formula & space group & case & measured & method & remark & highest Γ-point phonon frequency [1/cm] \\
\hline
rutile stannic oxide & - & - & highest zone-centre phonon = 782 cm⁻¹ (rutile, single crystal, B2g, Raman active) & GGA-PBEsol & without LO-TO splitting & 720 \\
zinc germanium nitride & R3m, No. 160 & - & ZnGeN2 (Pna21): highest zone-centre phonon = 785.9 cm⁻¹ (single crystal, polarized micro-Raman) & GGA-PBE & without LO-TO splitting & 741 \\
L10 PtPd & P4/mmm, No. 123 & under biaxial strain of +0.75% in the (001) plane & - & EAM (force field) & without LO-TO splitting & 193 \\
ZnCd3Te4 & P-43m & -2.4% uniaxial strain along [110] & - & bond-order (force field) & without LO-TO splitting & 224 \\
γ-cuprous bromide & F$\bar{4}$3m, No. 216 & under biaxial strain of +2% in the (111) plane & unstrained CuBr (F-43m): highest zone-centre phonon = 135 cm⁻¹ (77 K, inelastic neutron scattering) & PET-MAD-S 1.6 (machine-learned potential) & without LO-TO splitting & 129 \\
Ga$_4$AlAs$_5$ & Imm2, No. 44 & - & - & SevenNet-0 (machine-learned potential) & without LO-TO splitting & 307 \\
Ga$_2$AlP$_2$Sb & P3m1, No. 156 & - & - & r2SCAN+rVV10 & without LO-TO splitting & 431 \\
CaSnMoO6 & P312 & - & - & SevenNet-0 (machine-learned potential) & without LO-TO splitting & 703 \\